r²SCAN gives CoNi₃Si₈ (No. 221) a density of states N(E) averaged over approximately EF ± 0.4 eV of 0.161 states/eV per atom.
GGA-PBEsol predicts that the Ga₂InSb₃(112̄0) surface (No. 156) (6.6 Å film) has an avg. NN distance rNN of 2.674 Å, a film thickness (nucleus to nucleus) of 5.208 Å and a minimum distance between any two atoms of 2.629 Å.
GGA-PBEsol gives a neutral Al vacancy (site 1 of 2) in InGaAl2O6 (R3) (40-atom cell) an average outward relaxation of the first-neighbor shell around the defect of 0.241 Å and a maximum displacement of a host atom from its unrelaxed position of 0.384 Å.
GGA-PBE predicts that Ga8Al2As3PSb6 (P1) has an enthalpy of formation of -0.23 eV/atom.
r²SCAN predicts that the MoSi(001) surface (No. 198) (4.9 Å film) has a density of states N(E) averaged over approximately EF ± 0.2 eV of 0.548 states/eV per atom.
LDA gives Sc₂MnS₃ (No. 71) (remark: not the ground state) a density of states N(E) averaged over approximately EF ± 0.4 eV of 0.546 states/eV per atom, a spin polarisation of the electronic states near the Fermi level of -21.54 % and a largest single-site spin moment (m_max) of 3.766 Bohr magnetons.
GGA-PBEsol gives neutral platinum on the yttrium site (Pt_Y) in YPt₂Si₂ (No. 129) (30-atom cell, from the pure elements) a defect formation energy of 4.10 eV.
GGA-PBEsol predicts that phosphorus-site silicon (Si_P) in CdSnPSb (No. 160) (1 in 7) has a unit cell dimension a of 4.341 Å, a lattice constant c of 21.52 Å, a ⟨d⟩ from the doped site to its 4 NNs of 2.541 Å and a ΔV/V (per-atom volumes) of -0.103 %.
GGA-PBEsol predicts that a neutral C interstitial in Nb2CSn MAX phase (P63/mmc) (32-atom cell) has a maximum displacement of a host atom from its unrelaxed position of 0.211 Å.
LDA gives a two-dimensional (2D) nanosheet of 2H-tin disulfide (4 layers) a VBM depth below vacuum of 6.78 eV. Measurements on SnS2 (P-3m1) find an ionisation energy of 6.44 eV (single crystal, 300 K, slight surface contamination, possible band bending, XPS).
PBE+D3(BJ) gives trigonal tellurium (No. 152) (remark: doubtful: the k-mesh, or the interpolation on it, may be too coarse) a unit cell dimension a of 4.373 Å and a lattice constant c of 5.937 Å. Measurements on Te (P3121) find a = 4.45, c = 5.93 Å (298 K).
GGA-PBE predicts that Hf₂Zr₂CN₃ (No. 166) has an enthalpy of formation of -1.58 eV/atom.
HSE06@PBE gives the SrCdF₄(112̄0) surface (No. 166) (5.9 Å film) a computed bandgap energy of 5.95 eV.
GGA-PBE predicts that the Cu₂Zn(100) surface (No. 12) (3.9 Å film) has a density of states N(E) averaged over approximately EF ± 0.2 eV of 0.332 states/eV per atom.
GGA-PBEsol predicts that the VTiCN(112̄0) surface (No. 160) (8.8 Å film) has a density of states N(E) averaged over approximately EF ± 0.2 eV of 0.415 states/eV per atom.
LDA predicts that dicobalt carbide (No. 58) has an average volume per atom of 8.6 Å³ per atom. Measurements on Co2C (Pnnm) find a volume of 9.38 Å³/atom (diffraction).
LDA gives a neutral oxygen interstitial (Oᵢ) in ScInSiGeO₇ (No. 1) (33-atom cell, from the pure elements) (remark: doubtful: it includes the strain energy of another functional's geometry) a defect formation energy of 0.63 eV.
GGA-PBEsol predicts that LaBiOSe₂ (No. 129) has an enthalpy of formation of -1.77 eV/atom.
GGA-PBE predicts that a neutral niobium vacancy defect (Vac_Nb) in NbWS₂Se₂ (No. 187) (24-atom cell, from the pure elements) (remark: doubtful: it includes the strain energy of another functional's geometry) has a defect formation energy of 3.50 eV.
PET-OMat-S (machine-learned potential) gives HfWN₂ (No. 187) an elastic stiffness coefficient c44 of 171.5 GPa, a VRH Poisson's ratio of 0.243, a longitudinal acoustic velocity (polycrystalline average) of 6.171 km/s, a transverse sound velocity vt of the polycrystalline aggregate of 3.595 km/s and a ΘD (elastic) of 533.6 K.
PBE+D3(BJ) predicts that the (11-20) surface of CuPt-ordered InGaSb2 (R3m) (4.4 Å film) has a computed bandgap energy of 1.07 eV. When bulk Ga0.5In0.5Sb (alloy, F-43m) is measured, the band gap is 0.34 eV.
GGA-PBEsol predicts that neutral gallium on the arsenic site (Ga_As) (site 4 of 5) in Ga₂Al₄PAs₅ (No. 156) (36-atom cell) has an average outward relaxation of the first-neighbor shell around the defect of 0.026 Å and a maximum displacement of a host atom from its unrelaxed position of 0.110 Å.
vdW-DF gives the HfNiSi₂(100) surface (No. 31) (5.7 Å film) a computed bandgap energy of 0.00 eV.
PET-MAD-S 1.6+D3(BJ) (machine-learned potential) gives In₂SeS (No. 8) an average volume per atom of 27.7 Å³ per atom.
GGA-PBE gives Cd₅SSe₄ (No. 160) (remark: without LO-TO splitting) a highest Γ-point phonon frequency of 261 cm^-1.
GGA-PBEsol gives a neutral Ge vacancy in WGeSi (I4mm) (27-atom cell) a density of states N(E) averaged over approximately EF ± 0.4 eV of 0.339 states/eV per atom.
PET-MAD-S 1.6+D3(BJ) (machine-learned potential) predicts that a two-dimensional (2D) nanosheet of W₂MoS₆ (No. 8) (1 layer) has a cleavage energy Ecl of 0.50 J m⁻².
LDA predicts that W2Mo (P-3m1) has a density of states N(E) averaged over approximately EF ± 0.4 eV of 0.530 states/eV per atom.
RPBE predicts that the Ag₃Pd(111) surface (No. 221) (4.7 Å film) has a WF of 4.48 eV.
GGA-PBEsol predicts that the Fe₂CoPt(001) surface (No. 63) (4.1 Å film) has a density of states N(E) averaged over approximately EF ± 0.2 eV of 0.838 states/eV per atom, a spin polarisation of the electronic states near the Fermi level of -53.24 % and a largest single-site spin moment (m_max) of 2.998 Bohr magnetons.
HSE03 predicts that the PbCl2-type thorium disulfide(001) surface (4.3 Å film) has a computed bandgap energy of 3.87 eV.
PET-OMat-S (machine-learned potential) predicts that TaNbC2 (P4/mmm) has a bulk modulus of 300 GPa.